| Compound | Symmetry | System | Method | Remark | Result | lab value |
|---|---|---|---|---|---|---|
| rock-salt SrO | Fm-3m | +0.5% biaxial strain in the (111) plane | PBEsol+D3 | - | hole effective mass (harmonic mean over directions) 0.795 m_0; strain energy 0.491 meV atom⁻¹; mean biaxial stress (tension positive) 0.948 GPa | - |
| rhombohedral K1 La1 S2 | #166 | at 4.5 GPa | DFT (PBEsol) | - | hole effective mass (harmonic mean over directions) 0.706 m_0 | - |
| cubic Li3 Sb1 | #225 | +3.6% shear strain between [001] and [110] | PBEsol+D3(BJ) | - | hole effective mass (harmonic mean over directions) 0.278 m_0; strain energy 3.895 meV atom⁻¹; shear stress σ_s 2.173 GPa | - |
| rhombohedral Br1 Ca2 P1 | #166 | - | DFT (PBEsol) | - | hole effective mass (harmonic mean over directions) 0.665 m_0; shear modulus (VRH average) 23.64 GPa; E_Hill 58.78 GPa; elastic modulus C11 78.87 GPa; elastic modulus C12 23.09 GPa | - |
| cubic CdF2 | - | - | BLYP+D3 | - | hole effective mass (harmonic mean over directions) 2.801 m_0 | - |
| rock-salt CaTe | - | at 1 GPa | rev-vdW-DF2 | - | hole effective mass (harmonic mean over directions) 0.310 m_0 | - |
| Ga3BP4 | P-43m | - | DFT (PBE) | - | hole effective mass (harmonic mean over directions) 0.301 m_0; shear modulus (VRH average) 60.52 GPa; E_Hill 149.3 GPa; highest zone-center phonon frequency of the computed cell 563.0 cm^-1; ΔH_mix relative to BP (F-43m) and GaP (F-43m) 144.3 meV atom⁻¹; Hill-averaged Poisson ratio 0.233 | - |
| Mg1 O1 | - | +0.8% uniaxial strain along [001] | LAK | - | hole effective mass (harmonic mean over directions) 0.915 m_0; strain energy 0.422 meV atom⁻¹; applied uniaxial stress (σ > 0 for tension) 2.035 GPa | - |
| trigonal Al2 Cs2 O7 Sb2 | #164 | - | rev-vdW-DF2 | doubtful | hole effective mass (harmonic mean over directions) 5.736 m_0 | - |
| wurtzite ZnS | - | -1% biaxial strain in the (0001) plane | r2SCAN meta-GGA | - | hole effective mass (harmonic mean over directions) 0.478 m_0; strain energy 2.174 meV atom⁻¹; mean biaxial stress (tension positive) -1.696 GPa | unstrained ZnS (P63mc): hole mass 0.49 m_e (in the basal plane, top) |
| tetragonal Ag1 Ga1 S2 | #122 | on the lattice of AgGaSe2 | DFT (PBE) | - | hole effective mass (harmonic mean over directions) 0.299 m_0 | - |
| rutile SnO2 | P42/mnm | at 3 GPa | DFT (PBEsol) | - | hole effective mass (harmonic mean over directions) 1.364 m_0; shear modulus (VRH average) 87.99 GPa; E_Hill 231.1 GPa; elastic modulus C11 242.1 GPa; elastic modulus C12 181.3 GPa | SnO2 (P42/mnm) at ambient pressure: shear modulus 101.7 GPa, Young's modulus 233 GPa, C11 261.7 GPa (single crystal), C12 177.2 GPa (single crystal) |
| InGaN2 | P-4m2 | - | PW91+SOC | - | hole effective mass (harmonic mean over directions) 0.134 m_0 | - |
| scheelite-type CaMoO4 | #88 | - | GLLB-SC | doubtful | hole effective mass (harmonic mean over directions) 2.375 m_0 | - |
| perovskite CsCdF3 | - | - | PW91 | doubtful | hole effective mass (harmonic mean over directions) 0.994 m_0 | - |
| rutile GeO2 | - | at 8 GPa | PBE+D3 | - | hole effective mass (harmonic mean over directions) 1.296 m_0 | - |